{"compound": "monoclinic Cd₂Hg₂SeTe₃", "space_group": "Cm", "method": "GGA-PBE", "remark": "without LO-TO splitting", "highest phonon wavenumber at q = 0 (without LO–TO splitting) [cm^-1]": 152}
{"compound": "LaIn2N3", "space_group": "P-3m1", "method": "r2SCAN+rVV10+SOC", "remark": "without LO-TO splitting", "highest phonon wavenumber at q = 0 (without LO–TO splitting) [cm^-1]": 546}
{"compound": "4H-SiC", "space_group": "P63mc", "system": "-1.2% biaxial strain in the (0001) plane", "method": "GGA-PBE", "remark": "without LO-TO splitting", "highest phonon wavenumber at q = 0 (without LO–TO splitting) [cm^-1]": 906, "observed": "unstrained SiC (3C (zinc blende), F-43m): highest zone-centre phonon = 797.5 cm⁻¹ (292 K, FTIR reflectance)"}
{"compound": "tetragonal ordered Hf₀.₅Ti₀.₅O₂", "space_group": "I4̄m2", "system": "+1% (001) biaxial strain", "method": "GGA-PBEsol", "remark": "without LO-TO splitting", "highest phonon wavenumber at q = 0 (without LO–TO splitting) [cm^-1]": 660}
{"compound": "rutile TiO₂", "system": "+1.5% (001) biaxial strain", "method": "LDA", "remark": "without LO-TO splitting", "highest phonon wavenumber at q = 0 (without LO–TO splitting) [cm^-1]": 788, "observed": "unstrained TiO2 (rutile, P42/mnm): highest zone-centre phonon = 826 cm⁻¹ (single crystal, B2g mode)"}
{"compound": "monoclinic W₄FeNiB₄", "space_group": "C2/m", "method": "MACE-MPA-0 (machine-learned potential)", "remark": "without LO-TO splitting", "highest phonon wavenumber at q = 0 (without LO–TO splitting) [cm^-1]": 625}
{"compound": "hexagonal-diamond Ge", "system": "+1.2% (101̄0) biaxial strain", "method": "Tersoff (force field)", "remark": "without LO-TO splitting", "highest phonon wavenumber at q = 0 (without LO–TO splitting) [cm^-1]": 327, "observed": "unstrained Ge (4-layer polytype, P63/mmc): highest zone-centre phonon = 299 cm⁻¹ (powder, Raman)"}
{"compound": "tetragonal Pt₂LiZn", "space_group": "P4/mmm", "method": "GGA-PBE", "remark": "without LO-TO splitting", "highest phonon wavenumber at q = 0 (without LO–TO splitting) [cm^-1]": 442}
{"compound": "trigonal Rb₄GaVF₁₂", "space_group": "P3̄m1", "system": "-3% axial strain in the [0001] direction", "method": "GGA-PBEsol", "remark": "without LO-TO splitting", "highest phonon wavenumber at q = 0 (without LO–TO splitting) [cm^-1]": 683}
{"compound": "cubic Lu₃LaB", "space_group": "Pm3̄m", "method": "LDA", "remark": "without LO-TO splitting", "highest phonon wavenumber at q = 0 (without LO–TO splitting) [cm^-1]": 407}
{"compound": "hexagonal La₅Pb₃Br", "space_group": "P6₃/mcm", "system": "fixed La₅Pb₃Cl cell", "method": "r²SCAN", "remark": "without LO-TO splitting", "highest phonon wavenumber at q = 0 (without LO–TO splitting) [cm^-1]": 168}
{"compound": "tetragonal In₄P₂AsSb", "space_group": "P4̄m2", "system": "+1.5% (001) biaxial strain", "method": "MACE-MPA-0 (machine-learned potential)", "remark": "without LO-TO splitting", "highest phonon wavenumber at q = 0 (without LO–TO splitting) [cm^-1]": 289}
{"compound": "monoclinic Ta₂W₂Ge₃Si₅", "space_group": "Pm", "method": "PET-OMAD-S (machine-learned potential)", "remark": "without LO-TO splitting", "highest phonon wavenumber at q = 0 (without LO–TO splitting) [cm^-1]": 356}
{"compound": "zinc-blende Sn₀.₅Ge₀.₅", "system": "under 4 GPa", "method": "MACE-MPA-0 (machine-learned potential)", "remark": "without LO-TO splitting", "highest phonon wavenumber at q = 0 (without LO–TO splitting) [cm^-1]": 223}
{"compound": "tetragonal CeO₂", "space_group": "I4₁/amd", "method": "LDA", "remark": "without LO-TO splitting", "highest phonon wavenumber at q = 0 (without LO–TO splitting) [cm^-1]": 483, "observed": "CeO2 (cubic fluorite, Fm-3m): highest zone-centre phonon = 464 cm⁻¹ (ceramic, 300 K, Raman scattering)"}
{"compound": "WMo", "space_group": "Cmmm", "system": "+3% biaxial strain in the (010) plane", "method": "LDA", "remark": "without LO-TO splitting", "highest phonon wavenumber at q = 0 (without LO–TO splitting) [cm^-1]": 234}